First-principles data

formula	space group	system	functional	remark	result	expt.
BaNb4O6	P4/mmm	-	PBEsol	-	reflectance (589 nm) 46.73 %; n(589 nm) 2.728; absorption index k at 589 nm 2.566; n(193 nm) 1.628; absorption index k at 193 nm 1.293	-
UBi2O6	P-3m1	+1.5% biaxial strain in the (0001) plane	DSH	-	calculated direct band gap 3.783 eV	-
Fe5CoAl2	#55	-	PBEsol+DMFT	-	largest lasting magnetic moment of any d shell in the paramagnetic regime 2.239 μB; largest instantaneous d-shell moment m_inst 2.555 μB	-
HfTi5C4	P3m1	-	HSE12s	-	near-Fermi-level density of states (DOS, window half-width ≈ 0.2 eV) 0.225 states/eV per atom	-
Mn2IrCo2PtAl2	#115	-	r2SCAN	-	second-order elastic constant C13 154.9 GPa; second-order elastic constant C33 267.1 GPa; second-order elastic constant C44 136.3 GPa; largest local spin magnetic moment μ_spin 3.475 μB; νH 0.287; longitudinal acoustic velocity (polycrystalline average) 5.459 km/s	-
Ca2NbIrO6	#225	-	PBEsol	-	density 6.306 g/cm3; nearest-neighbor distance averaged over all atoms 2.120 Å; a 7.862 Å; average distance from the Ca site to its 12 nearest neighbors 2.780 Å	-
ordered Cs0.5K2.5P	#156	at the lattice parameters of RbK5P2	PET-OMat-S (machine-learned potential)	-	incompressibility 14 GPa	-
Ne	P63/mmc	at 1.5 GPa	r2SCAN+D3(BJ)	-	second-order elastic constant C33 24.89 GPa; second-order elastic constant C44 4.93 GPa; νH 0.315	-
La2Zn2Cu	#12	-	r2SCAN	-	near-Fermi-level density of states (DOS, window half-width ≈ 0.2 eV) 0.721 states/eV per atom	-
LaTa2Ge2	I4/mmm	-	r2SCAN	-	a 4.115 Å; length of lattice vector c 12.22 Å; density 10.37 g/cm3; nearest-neighbor distance averaged over all atoms 2.771 Å; shortest La nearest-neighbour distance 3.195 Å; distance from La to its farthest first-shell neighbor 3.195 Å	-
Ag2CuIn2	#12	-1.5% (010) biaxial strain	PBEsol	-	near-Fermi-level density of states (DOS, window half-width ≈ 0.2 eV) 0.278 states/eV per atom; strain energy 3.914 meV per atom; mean in-plane stress σ∥ (positive = tensile) -2.231 GPa	-
Ba2IrPtIn4	#38	-	optPBE-vdW	doubtful: it includes the strain energy of another functional's geometry	heat of formation -0.54 eV/atom	-
Tl5AgO2Te	P4/mmm	-	r2SCAN	-	density 8.062 g/cm3; nearest-neighbor distance averaged over all atoms 2.559 Å; a 5.324 Å; length of lattice vector c 9.368 Å; average distance from the Tl site to its 2 nearest neighbors 2.669 Å	-
KSnP	#186	-	rSCAN	doubtful	average electron effective mass 0.34 m_0	-
Ga8TeSe4S3	#156	-1.6% (0001) biaxial strain	r2SCAN+D3(BJ)	-	mean atomic volume 23.5 A^3/atom	-
W2Mo2CrN5	P3m1	P3m1 order with 4% unlike pairs	PBEsol	-	near-Fermi-level density of states (DOS, window half-width ≈ 0.4 eV) 0.612 states/eV per atom; energy relative to the P3m1 ordering with 9% unlike pairs 8.304 meV per atom	-
USb2	#62	-	HSE12s	-	near-Fermi-level density of states (DOS, window half-width ≈ 0.4 eV) 0.260 states/eV per atom; spin polarization P close to the Fermi level 39.19 %; largest local spin magnetic moment μ_spin 2.024 μB	USb2 (P4/nmm): ordered moment 1.9 μB (for U, at a low temperature, by neutron diffraction, on a single crystal)
TiAl3Cu12	#42	uniaxial strain ε = +1% along [100]	EAM (force field)	doubtful: it relaxed to a cell whose proportions differ from the given one's by over 8%	mean atomic volume 13.4 A^3/atom	-
Zr2Au4Ag3	#12	-	PBEsol	-	mean atomic volume 17.7 A^3/atom	-
Zr2TiS6	#163	-	MACE-MPA-0 (machine-learned potential)	doubtful: it includes the strain energy of another functional's geometry	energy relative to the P-31m ordering with 67% unlike pairs 0.601 meV per atom	-
AuSbAs	#198	at 1 GPa	N12	-	reflectance (589 nm) 64.87 %; n(589 nm) 3.434; absorption index k at 589 nm 4.409; n(193 nm) 1.101; absorption index k at 193 nm 2.039	-
VMo2TaSe8	P3m1	-0.75% uniaxial strain along [11-20]	r2SCAN+rVV10	-	a 3.356 Å; length of lattice vector c 26.04 Å; density 6.937 g/cm3; nearest-neighbor distance averaged over all atoms 2.536 Å; shortest Mo nearest-neighbour distance 2.536 Å; distance from Mo to its farthest first-shell neighbor 2.544 Å	-
YPt2B2C	#139	uniaxial strain ε = +1% along [001]	HISS+SOC	-	near-Fermi-level density of states (DOS, window half-width ≈ 0.2 eV) 0.263 states/eV per atom	-
Sc3CuPd	#10	-	PBEsol	-	incompressibility 86 GPa	-